First-principles data

## Si₂Te (P1̄)
the single-layer tool (HSE06, on r²SCAN+D4's structure) results
HSE06 band gap of the free-standing monolayer: 1.18 eV

## P₂Ti (Pnma)
r²SCAN+rVV10, from the elastic constants results
longitudinal sound velocity vl (polycrystalline average): 7.95 km/s
vt (polycrystal): 4.80 km/s
elastic Debye temperature: 652 K

## α-PbO2-type F₂Mg, Cᵢ
r²SCAN, against HSE06's band edges results
donor ionization energy: 5.05 eV
defect acceptor level above the valence band edge: 7.22 eV
energy separation between the deepest defect level and the nearest band edge: 4.62 eV

## GeIn₂N₄Zn (I4̄2m), Liᵢ
r2SCAN results
volume change on inserting one Li atom: 9.6 Å^3
ΔM_tot of the cell on adding one Li atom: 0.00 μB

## Ag₃RbTe₂ (C2/m)
HSE06+D3 results
magnetization M: 0.00 μ_B/atom

## Al₃As₂CuSe₂(001) surface (P4̄m2)
band alignment (HSE06, as a correction to r²SCAN+rVV10) results
minimum band offset relative to CdTe (HSE06): -0.28 eV
HSE06 valence band offset (hole barrier) from CdTe at the most stable surface: -0.28 eV
E_CBM − E_CBM(CdTe) for the most stable facet in HSE06: 0.73 eV

## BaGaHSi(112̄0) surface (P3m1)
r2SCAN results
ionization potential: 3.59 eV

## NdMnO3 (Pnma)
r2SCAN results
average volume per atom: 11.8 Å3/atom
experiment: volume = 11.67 Å³/atom (323 K, diffraction)

## NiO₄Os (Cmmm), face: (3 1 1)
a learned potential, on slabs that it relaxed and DFT didn't results
Wulff-averaged surface energy from slabs optimized by a machine learning interatomic potential without DFT relaxation: 1.197 J/m2
relative area of the predominant {hkl} family on the equilibrium crystal shape (ECS), from MLIP-optimized slabs without DFT reoptimization: 41 %
equilibrium morphology flatness from MLFF-optimised slabs without DFT re-optimisation: 1.04
equilibrium morphology elongation (slabs optimised with an ML potential, not with DFT): 1.29
sphericity Ψ of the Wulff construction from slabs optimized with a machine-learned interatomic potential and not with DFT: 0.90
area fraction of {311} facets in the Wulff shape (MLIP-relaxed slabs, no DFT relaxation): 41 %

## CuGd₃O₆ (P1̄)
r²SCAN+rVV10 results
calculated band-gap energy: 0.98 eV

## half-Heusler BiCePd
r²SCAN+rVV10 results
incompressibility: 81 GPa

## NbTa₂₄W₇ (Fmmm)
r2SCAN results
density ρ: 16.96 g/cm3
E_hull (compound itself excluded from the hull): 1 meV atom⁻¹
crystal binding energy relative to isolated atoms: 7.97 eV atom⁻¹
total density of states (TDOS) at EF: 0.89 per eV per atom

## B₄TbW (Pbam)
HSE06 results
remark: 4f levels left out
calculated minimum direct band gap: 0.52 eV
calculated band-gap energy (incl. SOC): 0.39 eV

## ClO₄Y₃ (Cmcm)
r2SCAN results
density ρ: 4.48 g/cm3
E_hull (compound itself excluded from the hull): 13 meV atom⁻¹
crystal binding energy relative to isolated atoms: 6.83 eV atom⁻¹

## LaMgPdSi₂ (I4̄m2)
r2SCAN results
G-modulus: 64 GPa
Young's modulus: 158 GPa

## ZnRu2O6 (P42/mnm)
r2SCAN results
magnetization M: 0.00 μ_B/atom

## ordered AgIn₀.₁₂₅Ga₀.₈₇₅SeS(101) surface (P1)
r2SCAN results
γ_surf: 0.39 J/m2

## MnO₃Ti-II
r²SCAN+U+rVV10 results
average volume per atom: 10.7 Å3/atom
experiment: MnO3Ti (R-3): volume = 10.89 Å³/atom (diffraction)

## CuPZr₄(101) surface (P4/mcc)
r2SCAN results
γ_surf: 1.78 J/m2

## Mo₃N₂ (R3̄m), Sm at infinite dilution
r2SCAN results
ΔH_sol(Sm on Mo site): 0.01 eV
heat of solution of samarium on the molybdenum sublattice at the solubility limit: 2.68 eV
misfit volume of substitutional samarium on the molybdenum sublattice: 10.5 Å^3

## NaBa7(O2)8 (I4mm), (110) surface
PBEsol results
γ_surf: 0.39 J/m2

## Br₂Eu₂P(0001) surface (P3̄m1)
r²SCAN+rVV10 results
electron work function: 5.50 eV

## Ba₂O₆WZn (Fm3̄m)
r²SCAN, harmonic results
softest optical mode frequency at the Γ point (r2SCAN, negative for an unstable mode): 120 1/cm
maximum Γ-point phonon frequency ω_max (r²SCAN, no non-analytic term correction): 813 1/cm
softest cell-doubling zone-boundary phonon in r2SCAN (imaginary frequencies given as negative): 72 1/cm
largest imaginary phonon frequency (r2SCAN, given as negative, 0 if none): 0 1/cm
phonon cutoff frequency from r2SCAN: 813 1/cm
phonon DOS centroid (r2SCAN): 299 1/cm
experiment: highest zone-centre phonon = 822 cm⁻¹ (powder, Raman)

## B₂Ir₅Sc₂Ti (P4/mbm)
PBEsol results
ΔEf: -0.90 eV atom⁻¹